We ran PBEsol on TaIrRuAl (R3m) and found that its density is 14.19 g/cm³, its mean distance to the nearest neighbour is 2.670 Å, its lattice constant a is 4.361 Å, its lattice constant c is 10.68 Å and its mean distance from the Ru site to its 8 nearest neighbours is 2.671 Å. We ran r²SCAN on Cs4NaNBr2 (No. 166) and found that its density is 3.954 g/cm³, its mean distance to the nearest neighbour is 3.196 Å, its lattice constant a is 5.295 Å, its lattice constant c is 37.79 Å and its mean distance from the Cs site to its first shell of neighbours is 3.336 Å. When cubic Ca2Ge ((001) in-plane biaxial strain of +0.75%) is calculated with r²SCAN, the density is 2.707 g/cm³, the mean distance to the nearest neighbour is 3.122 Å, the shortest distance from Ge to its first shell of neighbours is 3.122 Å, the longest distance from Ge to its first shell of neighbours is 3.122 Å and the strain normal to the (001) plane is -0.229 %. When AgCs2AlF6 (silver cesium aluminum fluoride) (No. 225) is calculated with HSE06, the density is 5.055 g/cm³, the mean distance to the nearest neighbour is 2.164 Å, the lattice constant a is 8.777 Å and the mean distance from the Cs site to its 12 nearest neighbours is 3.124 Å. When it is measured, a = 8.729 Å (cubic elpasolite, high-pressure form). When intermetallic Ni4Mn3Cu (No. 42) is calculated with r²SCAN, the density is 7.992 g/cm³, the mean distance to the nearest neighbour is 2.471 Å, the lattice constant a is 5.227 Å, the lattice constant b is 7.257 Å, the lattice constant c is 10.15 Å and the mean distance from Cu to its 12 nearest neighbours is 2.576 Å. When intermetallic MoCo8 (No. 139) is calculated with r²SCAN, the density is 9.235 g/cm³, the mean distance to the nearest neighbour is 2.458 Å, the lattice constant a is 7.563 Å, the lattice constant c is 3.567 Å and the mean distance from the Co site to its 12 nearest neighbours is 2.517 Å. We ran r²SCAN on In2GaSb3 (indium gallium antimonide) (No. 36) and found that its density is 5.571 g/cm³, its mean distance to the nearest neighbour is 2.744 Å, its lattice constant a is 4.520 Å, its lattice constant b is 23.54 Å, its lattice constant c is 7.449 Å and its mean distance from the Sb site to its 4 nearest neighbours is 2.780 Å. When zinc blende BP (No. 216) (-2% uniaxial strain parallel to [110]) is calculated with r²SCAN, the density is 3.030 g/cm³, the mean distance to the nearest neighbour is 1.943 Å, the shortest distance from P to its first shell of neighbours is 1.943 Å, the longest distance from P to its first shell of neighbours is 1.961 Å and the mean transverse strain is 0.210 %. In the lab, unstrained BP (cubic, F-43m) shows a density of 2.97 g/cm³ (theoretical density). When BTe (No. 164) is calculated with r2SCAN+D3(BJ), the density is 5.460 g/cm³, the mean distance to the nearest neighbour is 1.988 Å, the lattice constant a is 3.569 Å, the lattice constant c is 7.633 Å and the mean distance from the Te site to its 3 nearest neighbours is 2.300 Å. We ran HSE06 on γ-Ni2SiO4 ((110) in-plane biaxial strain of -0.8%) and found that its density is 5.391 g/cm³, its mean distance to the nearest neighbour is 1.764 Å, its shortest distance from Si to its first shell of neighbours is 1.650 Å, its longest distance from Si to its first shell of neighbours is 1.652 Å and its strain normal to the (110) plane is 0.668 %. When unstrained Ni2SiO4 (spinel, Fd-3m) is measured, the density is 5.35 g/cm³. When CdLiSeI (No. 160) is calculated with r²SCAN, the density is 4.446 g/cm³, the mean distance to the nearest neighbour is 2.603 Å, the lattice constant a is 4.388 Å, the lattice constant c is 21.85 Å and the mean distance from the Cd site to its 3 nearest neighbours is 2.638 Å. We ran r²SCAN on Ti2VGe6 (titanium vanadium germanide) (No. 21) and found that its density is 7.022 g/cm³, its mean distance to the nearest neighbour is 2.624 Å, its lattice constant a is 4.859 Å, its lattice constant b is 8.455 Å, its lattice constant c is 6.705 Å and its mean distance from the V site to its 10 nearest neighbours is 2.734 Å. When HfPt8 (I4/mmm) is calculated with r²SCAN, the density is 20.51 g/cm³, the mean distance to the nearest neighbour is 2.784 Å, the lattice constant a is 8.430 Å, the lattice constant c is 3.962 Å and the mean distance from the Hf site to its 12 nearest neighbours is 2.790 Å. As measured, it has a = 8.4, c = 3.955 Å (polycrystal, X-ray diffraction at room temperature). We ran r²SCAN on W2Ru2CuAl3 (P4mm) and found that its density is 10.24 g/cm³, its mean distance to the nearest neighbour is 2.645 Å, its lattice constant a is 3.848 Å, its lattice constant c is 7.824 Å and its mean distance from the Ru site to its 12 nearest neighbours is 2.685 Å. When RbReCl6 (rubidium rhenium chloride) (No. 148) is calculated with r²SCAN, the density is 3.713 g/cm³, the mean distance to the nearest neighbour is 2.467 Å, the lattice constant a is 9.348 Å, the lattice constant c is 8.587 Å and the mean distance from the Rb site to its 12 nearest neighbours is 3.566 Å. We ran r2SCAN+D3(BJ) on HfSnTe4 (C2/m) and found that its density is 6.982 g/cm³, its mean distance to the nearest neighbour is 2.895 Å, its lattice constant a is 15.07 Å, its lattice constant b is 3.966 Å, its lattice constant c is 7.313 Å and its β of the conventional cell is 118.5 °. When Si2ZrTiO8 (Imm2) is calculated with HSE06, the density is 4.642 g/cm³, the mean distance to the nearest neighbour is 1.794 Å, the lattice constant a is 6.180 Å, the lattice constant b is 6.382 Å, the lattice constant c is 5.864 Å and the mean distance from the Si site to its 6 nearest neighbours is 1.825 Å. We ran PBEsol on SnCoCl4F2 (No. 2) and found that its density is 3.689 g/cm³, its mean distance to the nearest neighbour is 2.194 Å, its lattice constant a is 5.840 Å, its lattice constant b is 5.875 Å, its lattice constant c is 6.126 Å and its mean distance from F to its 2 nearest neighbours is 2.026 Å. We ran PBEsol on intermetallic AuZn (No. 62) and found that its density is 13.44 g/cm³, its mean distance to the nearest neighbour is 2.617 Å, its lattice constant a is 6.025 Å, its lattice constant b is 3.138 Å, its lattice constant c is 6.857 Å and its mean distance from the Zn site to its 8 nearest neighbours is 2.647 Å. When SrMg5As4 (strontium magnesium arsenide) (No. 164) is calculated with r²SCAN, the density is 3.671 g/cm³, the mean distance to the nearest neighbour is 2.720 Å, the lattice constant a is 4.335 Å, the lattice constant c is 14.15 Å and the mean distance from the As site to its first shell of neighbours is 2.735 Å. We ran r2SCAN+rVV10 on H2Sn2SOI2 (No. 8) and found that its density is 4.639 g/cm³, its mean distance to the nearest neighbour is 1.919 Å, its lattice constant a is 13.69 Å, its lattice constant b is 4.155 Å, its lattice constant c is 8.267 Å and its β of the conventional cell is 124.5 °. We ran r²SCAN on WYMgSrO6 (No. 8) and found that its density is 6.207 g/cm³, its mean distance to the nearest neighbour is 2.048 Å, its lattice constant a is 9.532 Å, its lattice constant b is 5.884 Å, its lattice constant c is 5.549 Å and its β of the conventional cell is 124.3 °. We ran HSE06 on K2V2Br5Cl (Amm2) (remark: not the ground state) and found that its density is 3.364 g/cm³, its mean distance to the nearest neighbour is 2.795 Å, its lattice constant a is 6.457 Å, its lattice constant b is 7.415 Å, its lattice constant c is 12.68 Å and its mean distance from the K site to its 12 nearest neighbours is 3.795 Å. We ran r²SCAN on HgZn3Se4 (mercury zinc selenide) (No. 38) and found that its density is 6.082 g/cm³, its mean distance to the nearest neighbour is 2.480 Å, its lattice constant a is 4.084 Å, its lattice constant b is 8.199 Å, its lattice constant c is 11.62 Å and its mean distance from the Se site to its 4 nearest neighbours is 2.512 Å. We ran r²SCAN on CSi13 (No. 160) and found that its density is 2.380 g/cm³, its mean distance to the nearest neighbour is 2.256 Å, its lattice constant a is 3.756 Å, its lattice constant c is 64.63 Å and its mean distance from the C site to its 4 nearest neighbours is 2.157 Å. When InPbI2Br (Cm) is calculated with r²SCAN, the density is 5.201 g/cm³, the mean distance to the nearest neighbour is 3.113 Å, the lattice constant a is 15.08 Å, the lattice constant b is 4.637 Å, the lattice constant c is 12.43 Å and the β of the conventional cell is 105.5 °. We ran r²SCAN on intermetallic AuZn2Al6 (No. 189) and found that its density is 5.528 g/cm³, its mean distance to the nearest neighbour is 2.588 Å, its lattice constant a is 7.018 Å, its lattice constant c is 3.448 Å and its mean distance from the Au site to its 9 nearest neighbours is 2.652 Å. When Sn2CuZnP3Sb (No. 1) is calculated with r²SCAN, the density is 5.091 g/cm³, the mean distance to the nearest neighbour is 2.386 Å, the lattice constant a is 5.693 Å, the lattice constant b is 5.713 Å, the lattice constant c is 7.024 Å and the mean distance from the Cu site to its 4 nearest neighbours is 2.343 Å. We ran r²SCAN on W8AlC3 (tungsten aluminum carbide) (No. 89) and found that its density is 16.70 g/cm³, its mean distance to the nearest neighbour is 2.318 Å, its lattice constant a is 5.526 Å, its lattice constant c is 4.994 Å, its mean distance from Al to its 10 nearest neighbours is 2.513 Å and its mean distance from C to its 10 nearest neighbours is 2.387 Å. When WNbCSn (No. 164) is calculated with r²SCAN, the density is 11.05 g/cm³, the mean distance to the nearest neighbour is 2.352 Å, the lattice constant a is 3.225 Å, the lattice constant c is 13.59 Å and the mean distance from the W site to its 3 nearest neighbours is 2.147 Å. When Fr2CaZnI6 (P-3m1) is calculated with r²SCAN, the density is 4.948 g/cm³, the mean distance to the nearest neighbour is 3.179 Å, the lattice constant a is 8.405 Å, the lattice constant c is 7.202 Å and the mean distance from the Ca site to its 6 nearest neighbours is 3.083 Å. When intermetallic NiAg2 (No. 139) is calculated with r²SCAN, the density is 10.21 g/cm³, the mean distance to the nearest neighbour is 2.657 Å, the lattice constant a is 2.805 Å, the lattice constant c is 11.35 Å and the mean distance from the Ag site to its 12 nearest neighbours is 2.793 Å.